Computed values

| crystal | symmetry | system | method | remark | result | observed |
|---|---|---|---|---|---|---|
| NbSi | Cmcm | - | WC | - | average DOS within approximately ±0.2 eV of the Fermi level 0.555 states/eV per atom; average Fermi velocity 5.068 10⁵ m/s | - |
| Ti$_2$TaS$_5$Se | P3m1 | under 6 GPa | rVV10 | - | average DOS within approximately ±0.2 eV of the Fermi level 0.349 states/eV per atom | - |
| Y$_2$PdAg | P4/mmm | biaxially strained by +2% in the (110) plane | DFT-PBEsol | - | average DOS within approximately ±0.2 eV of the Fermi level 0.773 states/eV per atom; mean in-plane normal stress in the tension-positive convention 2.268 GPa | - |
| W$_3$Cr$_5$ | P4/mmm | - | mBEEF | - | average DOS within approximately ±0.2 eV of the Fermi level 0.564 states/eV per atom | - |
| AgSc$_4$Zr | P4/mmm | fixed MgSc$_4$Zr cell | DFT-r2SCAN | - | average DOS within approximately ±0.2 eV of the Fermi level 1.461 states/eV per atom; free-carrier plasma energy averaged over all directions 2.948 eV; in-plane Drude plasma frequency 3.255 eV; unscreened plasma frequency along c 2.211 eV; direction-averaged ρλ 15.11 10⁻¹⁶ Ω m²; ρλ perpendicular to the c-axis 13.01 10⁻¹⁶ Ω m² | - |
| C15 TaV$_2$ | Fd$\bar{3}$m | biaxially strained by -1.6% in the (111) plane | HISS | - | average DOS within approximately ±0.2 eV of the Fermi level 0.943 states/eV per atom; strain energy E$_s$ 2.742 meV per atom; mean in-plane normal stress in the tension-positive convention -3.059 GPa | - |
| TiAl$_2$ | P6$_2$22 | - | rSCAN | - | average DOS within approximately ±0.2 eV of the Fermi level 1.162 states/eV per atom | - |
| AgCu$_2$SbTe$_4$ | I$\bar{4}$2m | - | DFT-r2SCAN | - | average DOS within approximately ±0.2 eV of the Fermi level 0.167 states/eV per atom | - |
| SrCuGa$_2$Sn | Imm2 | fixed SrAuGa$_2$Sn cell | BLYP | - | average DOS within approximately ±0.2 eV of the Fermi level 0.391 states/eV per atom | - |
| Zr$_2$WRh | P4/mmm | - | DFT-PBEsol | - | average DOS within approximately ±0.2 eV of the Fermi level 0.683 states/eV per atom; average Fermi velocity 3.778 10⁵ m/s; VRH shear modulus G 60.58 GPa; Young's modulus E in the Hill approximation 163.6 GPa; C$_{11}$ 246.5 GPa; C$_{12}$ 175.5 GPa | - |
| YB | Cmcm | - | DFT-PBEsol | - | average DOS within approximately ±0.2 eV of the Fermi level 0.665 states/eV per atom; average Fermi velocity 4.061 10⁵ m/s; free-carrier plasma energy averaged over all directions 4.484 eV; direction-averaged ρλ 11.89 10⁻¹⁶ Ω m² | - |
| TaCo2Al | Fm-3m | -1.5% biaxial strain in the (001) plane | TASK | - | average DOS within approximately ±0.2 eV of the Fermi level 0.190 states/eV per atom; average Fermi velocity 5.104 10⁵ m/s; spin polarization P close to the Fermi level 99.83 %; maximum atom-resolved spin moment 1.243 μ_B | unstrained TaCo2Al (Fm-3m): ordered moment 0.75 μB (for Co) |
| C11b Ti$_2$Pd | - | biaxially strained by +1.5% in the (110) plane | DFT (LDA) | - | average DOS within approximately ±0.2 eV of the Fermi level 0.632 states/eV per atom; average Fermi velocity 4.082 10⁵ m/s; strain energy E$_s$ 5.776 meV per atom; mean in-plane normal stress in the tension-positive convention 3.806 GPa | - |
| Ga4AlN3Sb2 | R3m | - | HISS | doubtful | average DOS within approximately ±0.2 eV of the Fermi level 0.115 states/eV per atom | - |
| Ti$_2$NiGa | P4/mmm | - | DFT-PBEsol | - | average DOS within approximately ±0.2 eV of the Fermi level 0.965 states/eV per atom; average Fermi velocity 2.552 10⁵ m/s; VRH shear modulus G 61.17 GPa; Young's modulus E in the Hill approximation 160.9 GPa; C$_{11}$ 192.4 GPa; C$_{12}$ 105.6 GPa | - |
| NiCu$_2$ | P$\bar{3}$m1 | under uniaxial strain of +2.25% in the [11$\bar{2}$0] direction, other dimensions fixed | OFR2 | - | average DOS within approximately ±0.2 eV of the Fermi level 0.605 states/eV per atom; average Fermi velocity 4.702 10⁵ m/s; strain energy E$_s$ 4.948 meV per atom; uniaxial stress (+ tensile, − compressive) 6.428 GPa | - |
| CaLaPdZn$_2$ | Imm2 | biaxially strained by -1.2% in the (100) plane | MGGAC | - | average DOS within approximately ±0.2 eV of the Fermi level 0.674 states/eV per atom | - |
| Au$_3$Zn$_2$Al | Cmmm | under 10 GPa | r2SCAN+SOC | - | average DOS within approximately ±0.2 eV of the Fermi level 0.195 states/eV per atom | - |
| Ga$_4$In | C2/m | - | DFT-PBEsol | - | average DOS within approximately ±0.2 eV of the Fermi level 0.345 states/eV per atom; free-carrier plasma energy averaged over all directions 7.307 eV; direction-averaged ρλ 10.67 10⁻¹⁶ Ω m² | - |
| NbCd$_3$ | Pm$\bar{3}$m | - | DFT-PBEsol | - | average DOS within approximately ±0.2 eV of the Fermi level 0.424 states/eV per atom; average Fermi velocity 4.756 10⁵ m/s; VRH shear modulus G 55.87 GPa; Young's modulus E in the Hill approximation 143.8 GPa; C$_{11}$ 163.2 GPa; C$_{12}$ 87.44 GPa | - |
| RuNiAgAl$_2$ | I4mm | biaxially strained by +0.75% in the (001) plane | DFT-PBEsol | - | average DOS within approximately ±0.2 eV of the Fermi level 0.406 states/eV per atom; free-carrier plasma energy averaged over all directions 4.979 eV; in-plane Drude plasma frequency 5.168 eV; unscreened plasma frequency along c 4.579 eV; direction-averaged ρλ 11.69 10⁻¹⁶ Ω m²; ρλ perpendicular to the c-axis 10.39 10⁻¹⁶ Ω m² | - |
| CdLaSn | P6$_3$/mmc | - | DFT-HSE06 | - | average DOS within approximately ±0.2 eV of the Fermi level 0.498 states/eV per atom; VRH shear modulus G 35.84 GPa; Young's modulus E in the Hill approximation 89.20 GPa; C$_{11}$ 117.6 GPa; C$_{12}$ 30.83 GPa; C$_{13}$ 45.42 GPa | - |
| TaSi | Pnma | - | DFT-PBEsol | - | average DOS within approximately ±0.2 eV of the Fermi level 0.526 states/eV per atom | - |
| Ag2Si | R-3m | - | WC | - | average DOS within approximately ±0.2 eV of the Fermi level 0.238 states/eV per atom | - |
| Sr2Zn3 | P-3m1 | - | HSEsol+SOC | - | average DOS within approximately ±0.2 eV of the Fermi level 0.537 states/eV per atom | - |
| TiNbWAg | Pmmm | - | DFT-r2SCAN | - | average DOS within approximately ±0.2 eV of the Fermi level 0.865 states/eV per atom; average Fermi velocity 3.652 10⁵ m/s; free-carrier plasma energy averaged over all directions 4.843 eV; direction-averaged ρλ 9.453 10⁻¹⁶ Ω m² | - |
| NbPt$_2$S$_3$Se$_3$ | P3m1 | - | vdW-DF | - | average DOS within approximately ±0.2 eV of the Fermi level 0.300 states/eV per atom | - |
| K$_2$NaAgF$_6$ | Fm$\bar{3}$m | - | SCAN | doubtful: a missing or small moment may come from starting with too little spin, or none | average DOS within approximately ±0.2 eV of the Fermi level 0.907 states/eV per atom | - |
| SrAu$_4$Ag | F$\bar{4}$3m | - | DFT-r2SCAN | doubtful | average DOS within approximately ±0.2 eV of the Fermi level 0.400 states/eV per atom | - |
| Cu3Au-type VIr$_3$ | - | under 9 GPa | DFT (LDA) | - | average DOS within approximately ±0.2 eV of the Fermi level 0.554 states/eV per atom; average Fermi velocity 4.784 10⁵ m/s | - |
| Zr4B2TeSe | P-6m2 | on the lattice of Zr4C2TeSe | HISS | - | average DOS within approximately ±0.2 eV of the Fermi level 0.362 states/eV per atom | - |
| MoZn | P2$_1$/m | - | r2SCAN-L | - | average DOS within approximately ±0.2 eV of the Fermi level 0.441 states/eV per atom; average Fermi velocity 4.181 10⁵ m/s | - |